Simulation summary

Compound  Symmetry  Case  observed  Theory  Remark  Result
ZrMo2O8  -  sheet, +2% biaxial strain in its plane  -  HSE06@PBE  -  ionization potential 9.90 eV
orthorhombic TaNb5P6  Imm2  under biaxial strain of +1.2% in the (010) plane  -  PBE  -  density of states within about 0.4 eV of the Fermi level 0.267 states/eV per atom; energy relative to the unstrained cell 4.200 meV/atom; mean in-plane stress, positive in tension 3.635 GPa
trigonal ordered W0.5Mo0.5O2  P-3m1  -  -  rev-vdW-DF2  -  volume 11.5 Å³/atom
trigonal NbMoCN  P3m1  uniaxial strain ε = +1% along [0001]  -  r2SCAN  -  density of states within about 0.2 eV of the Fermi level 0.307 states/eV per atom; mean Fermi velocity 3.539 10⁵ m/s
orthorhombic RbLaZr2O6  Amm2  under biaxial strain of +2.4% in the (001) plane  -  HSE06@PBE  -  calculated smallest direct gap 5.479 eV
W2S3Se  -  sheet, +2% biaxial strain in its plane  -  rSCAN  doubtful  electron affinity 4.51 eV
orthorhombic ZrTiN  Cmmm  uniaxial strain ε = -2% along [010]  -  PBE  -  longest distance from N to its first shell of neighbours 2.231 Å; mean transverse strain 0.487 %
rhombohedral Sc2CS  R3m  -  -  LDA  -  hole mass (harmonic mean over directions) 1.039 m_e
ZrSnSe2Te2  -  freestanding sheet, uniaxial strain of +4.8% parallel to the shortest primitive vector  -  PBEsol  doubtful  energy relative to the unstrained cell 15.02 meV/atom
monoclinic HfWN  Cm  -  -  LDA  -  volume 13.0 Å³/atom
orthorhombic PtSi  Pnma  -1.5% biaxial strain in the (010) plane  unstrained PtSi (Pnma): volume = 14.79 Å³/atom (diffraction)  PBEsol  -  volume 14.7 Å³/atom
monoclinic BaSnP2O8  C2/m  uniaxial strain ε = +0.8% along [001]  unstrained BaSnP2O8 (C2/m): optical gap = 3.65 eV (UV absorption edge, UV-Vis absorption)  LDA  -  calculated smallest direct gap 3.946 eV
monoclinic PdPtGe  Pm  under biaxial strain of +1.6% in the (010) plane  -  PBE  -  density of states within about 0.2 eV of the Fermi level 0.241 states/eV per atom; energy relative to the unstrained cell 2.149 meV/atom; mean in-plane stress, positive in tension 1.462 GPa
BeSiCTe  -  freestanding sheet  -  PBE+D3(BJ)  doubtful  ionization potential 4.50 eV
Hf2Ti5N7  C2/m  C2/m order with 52% unlike pairs  -  GFN1-xTB (tight binding)  without LO-TO splitting  highest zone-center phonon 549 cm-1
AgI  F-43m  +3% biaxial strain in the (001) plane, other dimensions held  unstrained AgI (zincblende, F-43m): band gap = 2.8 eV  HSE06  -  calculated band gap 2.49 eV
Heusler MnFe2Al  Fm-3m  -  -  PBEsol  -  volume 11.0 Å³/atom
rutile titanium dioxide  P4_2/mnm  under biaxial strain of +1.5% in the (001) plane  unstrained TiO2 (rutile, P42/mnm): highest zone-centre phonon = 826 cm⁻¹ (B2g, highest Raman-active mode)  GFN1-xTB (tight binding)  without LO-TO splitting  highest zone-center phonon 640 cm-1
orthorhombic BaSrZr2O6  Pmm2  -  -  rigid-ion Morse (force field)  doubtful  bulk modulus 181 GPa
tetragonal HfZrSiGeO8  I-4m2  -  -  PBE+rVV10L  -  calculated smallest direct gap 4.706 eV
rhombohedral CSi7  R3  under biaxial strain of +1.6% in the (0001) plane  -  PBEsol  -  volume 15.9 Å³/atom
trigonal LiAu2  P-3m1  under biaxial strain of +1.2% in the (0001) plane  -  SevenNet-l3i5 (machine-learned potential)  -  volume 17.0 Å³/atom
monoclinic CuSbSe2 (copper antimony diselenide)  P2_1/m  -  -  rev-vdW-DF2  doubtful: it includes the strain energy of another functional's geometry  energy relative to the P4mm structure -116.1 meV/atom
NaCl-type vanadium monohydride  -  -  -  PBEsol  doubtful: the cell is unstable against strain in DFT  elastic constant C11 199.8 GPa; elastic constant C12 221.9 GPa; elastic constant C44 -27.27 GPa